compound & symmetry & theory & elastic constant C33 [GPa] & elastic constant C44 [GPa] & elastic constant C66 [GPa] & measured \\
\hline
rock-salt KCl & Fm-3m & r2SCAN+D3 & 51.5 & 6.3 & 6.3 & C44 6.31 GPa (cubic, single crystal, 298 K) \\
MnB$_{4}$ & P2$_{1}$/c, monoclinic & HSEsol & 574 & 272 & 280 & - \\
CsCl-type TiCo & - & MS2 & 287 & 97.1 & 97.1 & C44 68 GPa (rectangular parallelepiped resonance) \\
scheelite-type CaMoO$_{4}$ & - & DFT (PBEsol) & 126 & 33.1 & 40.5 & C33 126 GPa (single crystal, 293 K), C44 36.8 GPa (powellite, single crystal, 298 K), C66 46.1 GPa (single crystal, 293 K) \\
B1 HfC & - & revTPSS & 545 & 172 & 172 & C44 180 GPa (B1 NaCl, 298 K) \\
BaB6 & Pm-3m & DFT-LDA & 416 & 114 & 114 & - \\
alpha-B$_{6}$O & - & vdW-DF-cx & 455 & 173 & 225 & - \\
CeCu2Si2 & I4/mmm & r2SCAN+D4 & 203 & 94.3 & 70.8 & - \\
L12 ZrRh$_{3}$ & - & OFR2 & 352 & 155 & 155 & - \\
monazite LaPO$_{4}$ & - & HSE06+D3 & 199 & 50.3 & 49.5 & - \\
alpha-As2Te3 & C2/m & HSE06+D3 & 61.2 & 56.6 & 24.4 & - \\
rock-salt LiBr & Fm-3m & r2SCAN meta-GGA & 48.0 & 21.2 & 21.2 & C44 19.3 GPa (rocksalt) \\
L12 FeNi$_{3}$ & Pm-3m, cubic & OFR2 & 320 & 144 & 144 & C44 123 GPa (rectangular parallelepiped resonance) \\
NaMnF3 & Pnma & HSEsol & 99.7 & 23.0 & 28.4 & - \\
K & Im-3m & HSE06 hybrid DFT & 4.0 & 2.7 & 2.7 & C44 1.9 GPa (cubic, single crystal, 298 K, adiabatic) \\
rhombohedral LiNbO$_{3}$ & R3c, rhombohedral & PBE0 & 243 & 56.0 & 72.8 & C33 242.4 GPa (single crystal, constant electric field), C44 60 GPa (single crystal, constant field), C66 75 GPa (single crystal) \\
PbFeO(BO$_{3}$) & Pnma, orthorhombic & BLYP & 79.9 & 49.5 & 30.8 & - \\
BeTe & F-43m, cubic & vdW-DF2 & 89.6 & 46.0 & 46.0 & - \\
alpha-Ti & P63/mmc & rev-vdW-DF2 & 193 & 41.4 & 48.3 & C33 180.7 GPa (single crystal), C44 46.7 GPa (single crystal, 300 K), C66 35 GPa (hcp) \\
rock-salt PbTe & Fm-3m & rVV10 & 109 & 13.5 & 13.5 & C44 13.43 GPa (altaite, 298 K) \\
kagome-staircase Ni$_{3}$V$_{2}$O$_{8}$ & - & RPBE & 196 & 57.5 & 52.1 & - \\
C14 TiCr2 & P63/mmc & PBE+D3 & 312 & 61.3 & 94.1 & - \\
fluorite CdF$_{2}$ & - & optB86b-vdW & 177 & 20.0 & 20.0 & C44 21.8 GPa (cubic) \\
AlB2-type CrB$_{2}$ & P6/mmm, hexagonal & r2SCAN+D3 & 416 & 157 & 271 & C33 343.3 GPa (single crystal, 300 K, rectangular parallelepiped resonance), C44 143.1 GPa (single crystal, 300 K, rectangular parallelepiped resonance), C66 233.2 GPa (single crystal, 300 K, rectangular parallelepiped resonance) \\